## CoPS3, atomically thin sheet
HSEsol results
maximum spin magnetic moment on a single atom: 0.244 Bohr magnetons

## Ru2BiNaO6 (space group R3)
DFT-PBE results
remark: doubtful
maximum spin magnetic moment on a single atom: 1.345 Bohr magnetons

## NiAs-type MnSe, +3% equibiaxial strain in (0001), other strain components zero
DFT-PBE results
maximum spin magnetic moment on a single atom: 4.023 Bohr magnetons
total energy per atom referenced to zero strain: 12.75 meV/atom
average in-plane stress (σ_xx + σ_yy)/2 (tensile > 0): 3.845 GPa

## VHfO4 (space group P21/c)
LAK results
maximum spin magnetic moment on a single atom: 1.011 Bohr magnetons

## CaCoSi2O6 (space group C2/c), -1% uniaxial strain along [010]
DFT-PBEsol results
maximum spin magnetic moment on a single atom: 2.603 Bohr magnetons
total energy per atom referenced to zero strain: 0.512 meV/atom
tension-positive uniaxial stress: -1.237 GPa
experiment: CaCoSi2O6 (C2/c): ordered moment = 3.3 μB (for Co, give or take 0.15, by neutron diffraction, on a powder)

## hexagonal perovskite NiRbCl3, -2.25% equibiaxial strain in (0001), other strain components zero
DFT-PBE results
maximum spin magnetic moment on a single atom: 1.478 Bohr magnetons
total energy per atom referenced to zero strain: 3.362 meV/atom
average in-plane stress (σ_xx + σ_yy)/2 (tensile > 0): -0.985 GPa
experiment: unstrained NiRbCl3 (P63/mmc): ordered moment = 1.3 μB (for Ni, extrapolated to 0 K, neutron diffraction)

## AlCu2Mo (space group F-43m), fixed NiCu2Al cell
DFT-PBEsol results
remark: doubtful
maximum spin magnetic moment on a single atom: 0.393 Bohr magnetons

## V2Ti7K2O19 (space group C2/m)
DFT (r2SCAN) results
maximum spin magnetic moment on a single atom: 1.010 Bohr magnetons

## Ni9LuSi4 (space group I4/mcm)
DFT-PBE results
maximum spin magnetic moment on a single atom: 0.000 Bohr magnetons

## CoNa3F6 (space group P21/c)
PBE+U results
maximum spin magnetic moment on a single atom: 3.270 Bohr magnetons

## Mn2LiN2F2 (space group Cm), -0.5% biaxial strain parallel to (001)
DFT-PBE results
remark: not the ground state
maximum spin magnetic moment on a single atom: 3.762 Bohr magnetons
total energy per atom referenced to zero strain: 0.480 meV/atom
average in-plane stress (σ_xx + σ_yy)/2 (tensile > 0): -0.955 GPa

## MoWV2S8 (space group P-6m2), +1.5% biaxial strain parallel to (0001)
hybrid DFT (HSE06) results
maximum spin magnetic moment on a single atom: 1.171 Bohr magnetons

## ZnCo3F8 (space group P2/m), +3% axial strain along [010] at fixed cross-section
DFT-PBEsol results
maximum spin magnetic moment on a single atom: 2.632 Bohr magnetons

## Li3MnF7 (space group R3m)
PBE+U results
maximum spin magnetic moment on a single atom: 2.970 Bohr magnetons

## CrN (space group I4/mmm), +2.4% biaxial strain parallel to (001)
DFT (r2SCAN) results
maximum spin magnetic moment on a single atom: 2.554 Bohr magnetons
experiment: unstrained CrN (orthorhombic antiferromagnetic, Pnma): ordered moment = 2.36 μB (for Cr, neutron diffraction)

## olivine FeLiAsO4
DFT-PBEsol results
remark: not the ground state
maximum spin magnetic moment on a single atom: 3.585 Bohr magnetons